Calculated properties

Crystal; Space group; System; Theory; Remark; Result; expt.
Cu₂SiP₂Cl₂; Fmm2; -; PET-OMAD-S (machine-learned potential); doubtful: it includes the strain energy of another functional's geometry; heat of formation -0.23 eV atom⁻¹; -
Cu₂LiRbTe₂; P3̄m1; -; PET-OMAD-S (machine-learned potential); without LO-TO splitting; top zone-centre optical mode 296 cm-1; -
Ca2PI; R-3m; +2.4% uniaxial strain along [11-20]; CHGNet 0.3.0 (machine-learned potential); -; "ΔE vs. the undeformed cell 1.815 meV/atom; stress along the uniaxial loading direction (positive for tension) 0.842 GPa"; -
ordered W₀.₅Mo₀.₅S₂; P6̄m2; +3.6% [0001] uniaxial strain; HSE06@PBE; -; calculated band gap E_g 1.50 eV; unstrained W0.5Mo0.5S2 (alloy, P63/mmc): band gap = 1.4 eV (photoluminescence at ambient conditions)
GaBO2S; Ima2; +1.2% shear strain between [010] and [001]; PBE; doubtful; orientationally averaged effective hole mass (harmonic average) 3.450 m_0; -
YInN₂; R3m; -; PBEsol; without LO-TO splitting; top zone-centre optical mode 559 cm-1; -
corundum-type Lu₂S₃; -; ε = +2% along [112̄0], all other strain components zero; SevenNet-0 (machine-learned potential); -; "ΔE vs. the undeformed cell 3.167 meV/atom; stress along the uniaxial loading direction (positive for tension) 2.119 GPa"; -
Ga₃Y; Pm3̄m; -; PBEsol+SOC; -; density of electronic states g(E) within roughly 0.2 eV on either side of the Fermi level 0.410 states/eV per atom; -
VOSe; Cmmm; -; PBEsol; -; net spin moment 0.33 Bohr magnetons per atom; -
ordered Ga₁.₅Al₀.₅O₃; Cm; -1.5% [001] uniaxial strain; PBEsol; -; conduction-band effective mass 0.26 m_0; -
ZrSnSe4; -; sheet; PET-OMat-S (machine-learned potential); -; lowest zone-centre optic mode frequency (negative when imaginary) 18.42 cm-1; -
AlGa₂ScO₆; P4/mmm; 3 GPa; PBEsol; -; "unit cell dimension a 3.793 Å; lattice parameter c 7.735 Å; mass density 4.587 g/cm³; mean nearest-neighbor separation 1.979 Å; shortest Sc–neighbor distance in the first coordination shell 1.896 Å; maximum distance from Sc to its first-shell neighbors 2.073 Å"; -
Cu₂TaYSi₄; P4mm; biaxial ε_∥ = +0.8%, (110) plane; PBEsol; -; volume 15.7 A^3/atom; -
Sr₄As₂O; I4/mmm; +3% [110] uniaxial strain; PBE+D3(BJ); -; calculated band gap E_g 1.11 eV; -
HfN; P6₃mc; -; r²SCAN+rVV10; doubtful: it includes the strain energy of another functional's geometry; total-energy difference E − E_P63/mmc 492.8 meV/atom; -
ordered Mg₀.₂₅Zn₀.₇₅Se; P3m1; -; PBE; -; volume 24.3 A^3/atom; -